Computed values

We ran r2SCAN on Cu<sub>3</sub>NiSeTe<sub>3</sub> (space group R3m, rhombohedral) and found that its theoretical density is 6.407 g/cc, its average distance from each atom to its closest neighbor is 2.419 Å, its lattice constant a is 7.997 Å, its lattice parameter c is 9.984 Å, its mean separation ⟨d⟩ between tellurium and its 4 closest neighbors is 2.539 Å and its mean separation ⟨d⟩ between selenium and its 4 closest neighbors is 2.354 Å.
When AuPd<sub>2</sub>RhSc<sub>4</sub> (space group R-3m, rhombohedral) is calculated with HSE06, the theoretical band gap is 0.00 eV.
When a rhenium-for-tin substitution in L12 Ni<sub>3</sub>Sn (space group Pm-3m, cubic) (sublattice concentration 1/8) is calculated with PBEsol, the substitutional energy is 0.95 eV.
When HfTi3Mo4N4 (space group I4mm) is calculated with MACE-MPA-0 (machine-learned potential), the K<sub>0</sub> is 233 GPa.
When AlNb<sub>2</sub>Ta(110) surface (space group P4/mmm, tetragonal) (9.5 Å thick film) is calculated with PBEsol, the electron work function is 4.84 eV.
When a (100) film of MgYAl4 (about 9 Å thick ({11-20} on the underlying hexagonal axes), with Cd for the outermost Mg) is calculated with PBEsol, the density of states within about 0.2 eV of the Fermi energy is 0.475 states/eV per atom.
When La<sub>3</sub>NiPd<sub>2</sub>Sn<sub>3</sub>(10-10) surface (space group P-62m, hexagonal) (13.1 Å thick film) is calculated with PBEsol, the surface energy σ is 1.18 J/m2.
When Cs2UBr6 (cesium hexabromouranate(IV)) (space group Fm-3m) is calculated with r2SCAN (remark: doubtful), the theoretical band gap is 0.00 eV.
We ran r2SCAN on a neutral vacant zirconium site in GaZnZr<sub>4</sub> (space group P4/mcc, tetragonal) (24-atom supercell) and found that its mean outward NN displacement Δr around the defect is -0.047 Å and its greatest distance moved by any host atom is 0.976 Å.
We ran MACE-MPA-0 (machine-learned potential) on an indium-for-vanadium substitution in A15 SnV<sub>3</sub> (space group Pm-3n, cubic) (sublattice concentration 1/24) and found that its substitutional energy is 1.22 eV.
We ran r2SCAN on a barium-for-francium substitution in F<sub>3</sub>FrK<sub>2</sub> (space group P-3m1, trigonal) (sublattice concentration 1/9) and found that its lattice constant a is 3.974 Å, its lattice parameter c is 9.686 Å, its average bond length at the dopant site (6 nearest neighbors) is 2.639 Å and its relative variation of the volume per atom is 0.151 %.
We ran PBEsol on a neutral tungsten interstitial in Ba<sub>2</sub>La<sub>2</sub>O<sub>12</sub>W<sub>2</sub>Zn (space group R-3, rhombohedral) (38-atom supercell) (remark: doubtful: the cell isn't fully relaxed) and found that its theoretical width of the largest electronic gap close to E<sub>F</sub> is 1.204 eV and its theoretical HOMO-LUMO gap is 0.000 eV. Experiment gives undoped Ba2La2O12W2Zn (R-3) a band gap of 3.75 eV (powder, diffuse reflectance).
We ran PET-MAD-S 1.6 (machine-learned potential) on BaCd<sub>2</sub>Rb<sub>2</sub>S<sub>3</sub>Se (space group Cm, monoclinic) and found that its average volume per atom is 32.5 Å³/atom.
We ran PBEsol on BiLiO<sub>6</sub>Zr<sub>2</sub> (space group R3, rhombohedral) and found that its K<sub>0</sub> is 94 GPa.
When In2Ga3BAs6 (space group Pm) is calculated with r2SCAN, the mean separation ⟨d⟩ between indium and its 4 closest neighbors is 2.588 Å and the mean separation ⟨d⟩ between gallium and its 4 closest neighbors is 2.466 Å.
We ran PET-MAD-S 1.6 (machine-learned potential) on Ir<sub>3</sub>Pt(100) surface (space group I4/mmm, tetragonal) (7.7 Å thick film) and found that its surface energy σ is 2.70 J/m2.